Calculated properties

crystal; space group; system; functional; remark; result; measured
ullmannite-type IrSbSe; P213; -; r2SCAN meta-GGA; -; "average high-frequency dielectric constant 15.90; orientationally averaged refractive index in the long-wavelength limit 3.988; refractive index difference n_e − n_o 0.000"; -
BaPt3; R-3m, No. 166; -; vdW-DF-cx; doubtful; average Fermi velocity 5.428 10⁵ m/s; -
CaMnSe2O8; C2/m; on the lattice of CaMnS2O8; r2SCAN meta-GGA; -; maximum spin magnetic moment on a single atom 4.330 μB; -
AsB2Sb; P-4m2, No. 115; -; HSE06 hybrid DFT; -; computed band gap E_g 1.4 eV; -
N2TaZn; I41/amd, No. 141; -; DFT (PBEsol); -; "electronic density of states near the Fermi level (within about 0.2 eV) 0.229 states/eV per atom; Voigt–Reuss–Hill shear modulus 126.6 GPa; VRH Young's modulus 328.4 GPa; second-order elastic constant C11 543.7 GPa; second-order elastic constant C12 225.1 GPa; second-order elastic constant C13 139.1 GPa"; -
Ba2O6TaTl; Fm-3m, No. 225; +1.6% uniaxial strain along [001], other dimensions held; PET-OMat-S (machine-learned potential); without LO-TO splitting; maximum zone-center phonon frequency (no LO-TO splitting) 751 cm-1; -
As3Sr; C2/m, No. 12; -; HSE06 hybrid DFT; -; computed band gap E_g 0.8 eV; -
hexagonal close-packed Al; -; +0.8% uniaxial strain along [0001]; r2SCAN meta-GGA; -; cell volume per atom 16 Å³/atom; unstrained Al (Fm-3m): volume 16.60 Å³/atom (diffraction)